Calculated properties

formula & symmetry & system & method & result & measured \\
\hline
zinc telluride (ZnTe) & - & - & GW (G₀W₀@r2SCAN) & calculated smallest direct gap 2.452 eV & band gap = 2.25 eV (sphalerite, at Γ) \\
anatase TiO2 & I41/amd & +1.6% uniaxial strain along [001], other dimensions held & DD-RSH-CAM & calculated smallest direct gap 5.026 eV & unstrained TiO2 (anatase, I41/amd): smallest direct gap = 3.5 eV \\
As$_3$Ga$_4$InP$_2$ & R3m, No. 160 & at a pressure of 3 GPa & GGA-PBEsol & calculated smallest direct gap 0.768 eV & - \\
aluminum tetraoxycarbide (Al$_4$CO$_4$) & Cmc2$_1$, No. 36 & +2% [010] uniaxial strain, lateral dimensions fixed & HSE & calculated smallest direct gap 5.252 eV & - \\
B$_3$P$_2$Sb & Imm2, No. 44 & at a pressure of 4 GPa & r2SCANh & calculated smallest direct gap 1.442 eV & - \\
zincblende magnesium telluride & - & (001) plane strained biaxially by +0.8% & HSE & calculated smallest direct gap 3.199 eV & unstrained MgTe (F-43m): band gap = 3.5 eV (quoted in the Experimental column of Table 1) \\
Mg$_2$SeTe & P3m1, No. 156 & - & HSE & calculated smallest direct gap 2.652 eV & - \\
wurtzite CdSe & P63mc & -0.5% biaxial strain in the (10-10) plane & HSE & calculated smallest direct gap 1.581 eV & unstrained CdSe (P63mc): band gap = 1.75 eV (298 K) \\
PbZrO3 & Imma & - & AM05 & calculated smallest direct gap 2.227 eV & - \\
CsGaSe$_2$ & C2/c, No. 15 & - & GLLB-SC & calculated smallest direct gap 4.565 eV & - \\
Cu$_2$O$_3$Si & Cmc2$_1$, No. 36 & (100) plane strained biaxially by +0.8% & HSE06+D3(BJ) & calculated smallest direct gap 2.800 eV; energy relative to the unstrained cell 1.567 meV/atom; mean in-plane stress, positive in tension 2.630 GPa & - \\
CuIrS$_4$Si & Imma, No. 74 & in the CuIrGeS$_4$ lattice & r²SCAN & calculated smallest direct gap 1.460 eV & - \\